In experiments on InTaO4 (P2/c), the volume is 11.98 Å³/atom (diffraction). According to r²SCAN, InTaO4 (indium tantalate) (C2/m) has an atomic volume of 14.3 Å3/atom.
At the SevenNet-0 (machine-learned potential) level, ZrScSe3 (P-6c2) shows an atomic volume of 24.8 Å3/atom.
When WP (Pnma) is measured, the volume is 14.39 Å³/atom (diffraction). At the PET-OMat-S (machine-learned potential) level, MnP-type WP (Pnma) shows an atomic volume of 14.7 Å3/atom.
According to HSE, Zn3SeTe2 (Cc) has an atomic volume of 26.9 Å3/atom.
At the r2SCAN+rVV10 level, Pb3Se4 (C2/m) shows an atomic volume of 29.6 Å3/atom.
According to r²SCAN, PdNiPt8La2 (P-6m2) has an atomic volume of 18.2 Å3/atom.
At the HSE level, Cd3BeTe3Se (R3m) shows an atomic volume of 30.0 Å3/atom.
At the MACE-MPA-0 (machine-learned potential) level, Ge2SeO3 (P2_1) shows an atomic volume of 18.7 Å3/atom.